{"formula": "ordered Ta0.4Nb0.6N", "sg": "P-6m2, #187", "xc": "DFT-PBE", "V/N [Å³ per atom]": 10.9}
{"formula": "VN", "sg": "P6_3/mmc, #194", "case": "(0001) in-plane biaxial strain of +0.5%", "xc": "DFT (LDA)", "electronic DOS in a window of about ±0.2 eV centered on the Fermi energy [states/eV per atom]": 0.409, "⟨v_F⟩ [10⁵ m/s]": 2.858}
{"formula": "C15 MgZn2", "sg": "Fd-3m, #227", "xc": "PET-OMat-S (machine-learned potential)", "min. optical phonon freq. at Γ (imag. as negative) [cm⁻¹]": 72.94}
{"formula": "ordered Cd0.8Zn0.2Se0.8Te0.2", "sg": "R3m, #160", "case": "+1% uniaxial strain parallel to [0001]", "xc": "DFT-PBE", "ΔE vs. the undeformed cell [meV per atom]": 0.477, "longitudinal stress in uniaxial tension (+) or compression (−) [GPa]": 0.585}
{"formula": "InSbSe2Te", "sg": "R3m", "xc": "PBE+D3(BJ)", "remark": "without LO-TO splitting", "highest optical phonon frequency at Γ [cm⁻¹]": 189}
{"formula": "CdAl2SnO6", "sg": "P-3m1, #164", "case": "(0001) in-plane biaxial strain of +0.75%", "xc": "rev-vdW-DF2", "min. optical phonon freq. at Γ (imag. as negative) [cm⁻¹]": 58.34}
{"formula": "SrNaIn2", "sg": "Fm-3m, #225", "case": "-0.8% uniaxial strain parallel to [110]", "xc": "DFT-PBE", "min. optical phonon freq. at Γ (imag. as negative) [cm⁻¹]": 54.61}
{"formula": "HfSnSe4", "sg": "P-3m1", "case": "-1.6% biaxial strain in the (0001) plane", "xc": "MACE-MPA-0+D3(BJ) (machine-learned potential)", "ΔE vs. the undeformed cell [meV per atom]": 5.198, "mean biaxial stress (tension positive) [GPa]": -2.134}
{"formula": "C", "case": "two-dimensional structure, biaxially strained in plane by +2.4%", "xc": "GFN1-xTB (tight binding)", "min. optical phonon freq. at Γ (imag. as negative) [cm⁻¹]": 789.3}
{"formula": "ScPb2TaO6", "sg": "Amm2, #38", "case": "(010) in-plane biaxial strain of +1.2%", "xc": "DFT-HSE06", "calculated band gap [eV]": 3.92}
{"formula": "AlInP2", "sg": "P3m1", "xc": "MACE-MPA-0 (machine-learned potential)", "V/N [Å³ per atom]": 21.9}
{"formula": "Ti2HfO5", "sg": "Cm, #8", "case": "(001) in-plane biaxial strain of +1.2%", "xc": "GFN1-xTB (tight binding)", "electronic DOS in a window of about ±0.4 eV centered on the Fermi energy [states/eV per atom]": 0.942, "ΔE vs. the undeformed cell [meV per atom]": 2.623, "mean biaxial stress (tension positive) [GPa]": 2.331}
{"formula": "CoAg", "sg": "R-3m, #166", "case": "AFM, alternating (10-11) planes", "xc": "WC", "net magnetization [μ_B/atom]": 0.00}
{"formula": "ordered W0.5Mo1.5N", "sg": "Imm2, #44", "xc": "DFT-PBEsol", "remark": "doubtful: it includes the strain energy of another functional's geometry", "enthalpy of formation [eV per atom]": -0.39}
{"formula": "PtPdGeSi", "sg": "Pm", "xc": "PET-OMat-S (machine-learned potential)", "bulk modulus B [GPa]": 144}
{"formula": "NiCu7", "sg": "Fm-3m", "case": "+2% biaxial strain in the (001) plane, other dimensions held", "xc": "PET-OMat-S (machine-learned potential)", "ΔE vs. the undeformed cell [meV per atom]": 8.839, "mean biaxial stress (tension positive) [GPa]": 5.762}
{"formula": "Ga5AlP3As3", "sg": "Pmm2, #25", "case": "-1% uniaxial strain parallel to [001]", "xc": "PET-OMat-S (machine-learned potential)", "V/N [Å³ per atom]": 22.2}
{"formula": "Cs2Sn4Cl5Br5", "sg": "Cm", "case": "-1.2% uniaxial strain along [100]", "xc": "DFT-PBE", "lattice constant a [Å]": 11.93, "cell parameter along the b axis [Å]": 15.83, "lattice constant c [Å]": 8.477, "density [g cm⁻³]": 3.834, "avg. NN distance r_NN [Å]": 2.830, "d_min(Cs–first shell) [Å]": 3.701}
{"formula": "ordered CoGa0.6Al0.4", "sg": "R-3m, #166", "xc": "DFT-PBEsol", "remark": "doubtful: it includes the strain energy of another functional's geometry", "enthalpy of formation [eV per atom]": -0.45}
{"formula": "CdRhPtBi", "sg": "F-43m, #216", "xc": "MACE-MPA-0 (machine-learned potential)", "remark": "without LO-TO splitting", "highest optical phonon frequency at Γ [cm⁻¹]": 119}
{"formula": "Mo2Cr2CN3", "sg": "P-6m2, #187", "case": "P-6m2 site ordering, fraction of unlike pairs = 20%", "xc": "MACE-MPA-0 (machine-learned potential)", "enthalpy of formation [eV per atom]": -0.33}
{"formula": "WMoSe2Te2", "sg": "Imm2", "case": "+3% uniaxial strain along [001]", "xc": "rSCAN", "electron band mass [m₀]": 0.57}
{"formula": "NbO2", "sg": "I4_1/amd, #141", "case": "(001) in-plane biaxial strain of -1.5%", "xc": "PBE+D3(BJ)-ATM", "V/N [Å³ per atom]": 11.5, "measured": "unstrained NbO2 (I41/a): volume = 11.72 Å³/atom (diffraction)"}
{"formula": "ordered Sr0.5Ba0.5TiO3", "sg": "P4/mmm, #123", "case": "(001) in-plane biaxial strain of +1%", "xc": "DFT-PBEsol", "lattice strain Δd/d_0 of the (001) planes [%]": -0.623}